Simulation summary

La2LuNiAl3Ge2 [Amm2], +1% uniaxial strain along [010]; DFT-PBEsol; mean atomic volume 20.3 Å^3/atom
C6H16I2N2Pd [C2/c]; r2SCAN+rVV10; mean atomic volume 10.6 Å^3/atom; vs experimental value: volume 10.84 Å³/atom (100 K, diffraction)
Ca5Pt2Sn [#140]; hybrid DFT (HSE06); mean atomic volume 28.0 Å^3/atom
ordered Cd0.5Zn0.5O [#156], +1% uniaxial deformation along [1-100]; DFT-PBEsol; mean atomic volume 14.0 Å^3/atom